Calculated properties

SrCeTcN₄ [P2₁/m] by r²SCAN -> E_f -1.0 eV per atom
La₆YIn₅ [Cmmm] by r²SCAN -> local magnetic moment on Y 0.27 μB
Cu₂ZnAlS₄ [I4̄2m] by r²SCAN -> volume 18 Å³/atom
SrPbSiO4 [P212121] by r²SCAN -> E_hull 0.0 meV/atom, cohesive energy of the solid 5.65 eV per atom, density ρ 6.26 g/cm³, spin-orbit-corrected formation energy per atom -2.661 eV per atom
Ba₂CaAl₂As₄ [C2/m] by r2SCAN+rVV10 -> C11 80.8 GPa, C12 21.8 GPa, C13 24.7 GPa, C22 105 GPa, C23 29.1 GPa, C33 94.7 GPa
TlErS₂ [R3̄m] by r2SCAN+rVV10 -> G-modulus 31.6 GPa, Young's modulus of elasticity 79.5 GPa, Poisson's ratio 0.26, density ρ 7.19 g/cm³, bulk modulus 54.7 GPa, universal anisotropy 0.62; vs lab value: density = 6.9 g/cm³ (alpha-NaFeO2 type)
C6H2ClLi2N9 [P1] by r2SCAN+rVV10 -> energy separation ΔE to the next valence band 0.10 eV
Fe₃TeO₈ [P2] by HSE -> computed energy gap 1.2 eV
Sc₄CuGaAl₂ [R3̄m] by r²SCAN -> Drude plasma frequency 3.17 eV, r.m.s. Fermi speed 3.13 ×10⁵ m/s, bulk resistivity × electron mean free path 18.1 ×10⁻¹⁶ Ω m², minimum plasma frequency 3.11 eV, Drude plasma energy (maximum over directions) 3.29 eV, resistivity–mean free path product along the best axis 17.0 ×10⁻¹⁶ Ω m²
C₂H₈CoMoN₂O₄ [P2₁/c] by r2SCAN+rVV10 -> volume 9 Å³/atom; vs lab value: volume = 9.64 Å³/atom (293 K, diffraction)
NaB(OH)₄ (sodium tetrahydroxyborate) [P2₁2₁2₁] by r2SCAN+SOC -> energy separation of the spin-split valence bands 1 meV, magnitude of the conduction-band spin splitting 0.00 meV
Ba3SrGa [P42/mnm] by r²SCAN -> magnetization M 0.0 μ_B/atom
CsTl₂AgCl₄ [Cmcm] by r2SCAN+rVV10 -> average atomic basin volume of cesium from Bader analysis 38.9 Å3, average atomic basin volume of thallium from Bader analysis 31.5 Å3, average atomic basin volume of silver from Bader analysis 22.6 Å3, average atomic basin volume of chlorine from Bader analysis 33.1 Å3
La3Mo2N6 [I4/mmm] by r²SCAN -> 2p-projected electron count per N site in the occupied bands 3.9, nitrogen 2p band centre (filled states only, Fermi level at zero) -4.16 eV
Au2InGaTe4 [I-42m] by HSE -> computed energy gap 0.0 eV
CrFeAlB₂ [Amm2] by r²SCAN -> 3d-projected electron count per Cr site in the occupied bands 5.3, chromium 3d band centre (filled states only, Fermi level at zero) -2.53 eV, 3d-projected electron count per Fe site in the occupied bands 6.9, iron 3d band centre (filled states only, Fermi level at zero) -2.61 eV, 3p-projected electron count per Al site in the occupied bands 2.1, aluminum 3p band centre (filled states only, Fermi level at zero) -4.63 eV
Y₄CoGe₈ [Pmm2] by r²SCAN -> NN Co–Ge separation 2.27 Å, smallest germanium–germanium separation d_min 2.54 Å, NN Y–Ge separation 2.98 Å
LiLaCe₂N₄ [Cmcm] by r²SCAN -> mh* (∥ a) 0.81 m₀, hole effective mass along the b axis 1.0 m₀, effective hole mass along the crystallographic c axis 2.8 m₀
BaAg [Cmcm] by r²SCAN -> perceptual lightness L* 76, CIE 1976 a* coordinate 1, colour coordinate b* 6, colour coordinate C* (CIELAB) 6
V₂Fe₅ [I4/mmm] by r²SCAN -> volume dependence of the magnetic moment, ∂ln m/∂ln V 1.33, bulk modulus 155 GPa
Eu₂Nb₂O₇ [C2/m] by r²SCAN -> conduction-band effective mass 2.20 m₀
Ac₃Al₂CrO₉ [P3̄m1] by r2SCAN+U -> electron effective mass in the ab plane 2.1 m₀, electron m* (∥ c) 3.2 m₀
Ta6W5Ga [Immm] by r²SCAN -> average net Bader charge per Ta atom 0.72 e, average net Bader charge per W atom -0.75 e, average net Bader charge per Ga atom -0.54 e
MgZr3Fe8 [R3m] by r²SCAN -> average atomic basin volume of magnesium from Bader analysis 5.7 Å3, average atomic basin volume of zirconium from Bader analysis 14.7 Å3, average atomic basin volume of iron from Bader analysis 15.7 Å3
RbYP₄O₁₂ [P2₁/c] by r2SCAN shifted to the HSE06 gap -> n∞ 1.61, optical dielectric constant 2.58, RI at 589 nm 1.62, Δn (long-wavelength limit) 0.009, Δn at 589 nm 0.009, νd 80
RbTl₂WF₆ [C2/m] by r2SCAN+U -> 5d-projected electron count per W site in the occupied bands 3.8, W 5d-band center vs. VBM (occupied states) -2.51 eV, 2p-projected electron count per F site in the occupied bands 5.6, F 2p-band center vs. VBM (occupied states) -5.03 eV
VW₃B₄ [Pmm2] by r²SCAN -> Drude plasma frequency 6.24 eV, r.m.s. Fermi speed 6.10 ×10⁵ m/s, bulk resistivity × electron mean free path 8.42 ×10⁻¹⁶ Ω m², minimum plasma frequency 5.70 eV, Drude plasma energy (maximum over directions) 6.84 eV, resistivity–mean free path product along the best axis 6.67 ×10⁻¹⁶ Ω m²
TaNiB [Cmcm] by r²SCAN -> average interband contribution to Im(ε) in the 800–2500 nm range 31
ScPd2Al [P63/mmc] by r²SCAN -> absorptive part of the interband relative permittivity at 0.5 eV 92, absorptive part of the interband relative permittivity at 0.75 eV 33, absorptive part of the interband relative permittivity at 1 eV 19, absorptive part of the interband relative permittivity at 1.25 eV 17, absorptive part of the interband relative permittivity at 1.5 eV 11, absorptive part of the interband relative permittivity at 2 eV 6.7
ZrCoRhIn [F-43m] by r²SCAN -> average atomic basin volume of zirconium from Bader analysis 13.3 Å3, average atomic basin volume of cobalt from Bader analysis 15.0 Å3, average atomic basin volume of rhodium from Bader analysis 20.3 Å3, average atomic basin volume of indium from Bader analysis 16.9 Å3
BaCu₂Sb₂ [C2/m] by r²SCAN -> ρλ figure of merit along the worst transport axis 59.2 ×10⁻¹⁶ Ω m²
Ti2NiIr [Fmmm] by r²SCAN -> average net Bader charge per Ti atom 1.44 e, average net Bader charge per Ni atom -0.96 e, average net Bader charge per Ir atom -1.93 e